Al2Tl2SSe3 (P3m1), -2% biaxial strain in the (0001) plane by HISS => mean atomic volume 22.1 Å3/atom
Li2SrGeSe2S2 (Fmm2) by AM05 => mean atomic volume 22.3 Å3/atom
intermetallic MgNbIrZn (F-43m) by r2SCAN meta-GGA => mean atomic volume 15.6 Å3/atom
AlB2-type ScZn2, -3% biaxial strain in the (0001) plane by DFT-LDA => mean atomic volume 15.5 Å3/atom
In6P5As (C222) by DFT (PBEsol) => mean atomic volume 25.8 Å3/atom
ZnSiS3 (R-3) by r²SCAN+D3(BJ) => mean atomic volume 17.7 Å3/atom
ZnSnSb2 (zinc tin antimonide) (R3m) by r2SCAN meta-GGA => mean atomic volume 31.5 Å3/atom
rubidium cesium scandium sulfide RbCsSc2S4 (P-6m2) by PET-MAD-S 1.6 (machine-learned potential) => mean atomic volume 25.1 Å3/atom
ruthenium cobalt lead oxide RuCoPbO6 (P312), at 4 GPa by HSEsol => mean atomic volume 10.5 Å3/atom
PbO (Pnma) by r²SCAN+rVV10 => mean atomic volume 18.8 Å3/atom [measured: PbO (P4/nmm): volume = 19.68 Å³/atom (77 K, diffraction)]
AlSb (aluminium antimonide) (F-43m) by PET-OMat-S (machine-learned potential) => mean atomic volume 30.2 Å3/atom [measured: volume = 28.86 Å³/atom (diffraction)]
MoWNb2S4Se4 (Pmm2) by rVV10 => mean atomic volume 20.7 Å3/atom